Computed values

DFT (r2SCAN) predicts that a 2D sheet of SnAsSe has a calculated band gap Eg of 2.0 eV.
SevenNet-0 (machine-learned potential) gives orthorhombic KVOTe (space group Pmm2, orthorhombic) (remark: doubtful: it relaxed to a cell whose proportions differ from the given one's by over 8%) a lowest zone-center optical phonon frequency (negative if imaginary) of 35.12 cm-1.
GW (G0W0@PBE) predicts that anatase (TiO2) (under 9 GPa) has a calculated band gap Eg of 3.5 eV. As measured, TiO2 (anatase, I41/amd) at ambient pressure has a band gap of 3.2 eV (bulk value).
SevenNet-0 (machine-learned potential) predicts that Pt3Zn3Sn2 (space group Pm) (+1.6% uniaxial strain along [010]) has an E(ε) − E(0) of 0.669 meV atom⁻¹ and an axial stress under uniaxial loading (tensile positive) of 0.724 GPa.
DFT (PBE) gives cubic K3CoF6 (space group Fm-3m, cubic) (under biaxial strain of +4.5% in the (001) plane) a calculated band gap Eg of 0.2 eV.
DFT (PBE) gives CoSO4 (space group Cmcm) (+1.2% biaxial strain in the (100) plane) a largest atomic spin magnetic moment of 2.513 μB, an E(ε) − E(0) of 0.849 meV atom⁻¹ and an average in-plane stress (tensile positive) of 1.098 GPa. In the lab, unstrained CoSO4 (CrVO4 type, Cmcm) shows an ordered moment of 3.3 μB (for Co).
PBE+U predicts that AgFe2Al3O8 (space group R3m) has a unit-cell parameter a of 5.850 Å and a cell parameter along the c axis of 15.06 Å.
DFT (PBE) predicts that tetragonal ZrTa2N3 (space group I4/mmm, tetragonal) has a volume per atom of 11 Å³ per atom.
DFT (PBE) gives rhombohedral Ru2CoNiAl4 (space group R-3m, rhombohedral) (under uniaxial strain of +3.6% in the [0001] direction) a mean strain normal to the load axis of -0.807 %.
rev-vdW-DF2 gives H2SO4 (space group P212121) a volume per atom of 10 Å³ per atom. As measured, H2SO4 (C2/c) has a volume of 11.15 Å³/atom (diffraction).
DFT (r2SCAN) predicts that cubic Ru (space group Fm-3m, cubic) has a volume per atom of 14 Å³ per atom. As measured, Ru (P63/mmc) has a volume of 13.57 Å³/atom (diffraction).
MACE-MPA-0 (machine-learned potential) gives orthorhombic NbRu2IrO8 (space group Imm2, orthorhombic) (under 5 GPa) a volume per atom of 11 Å³ per atom.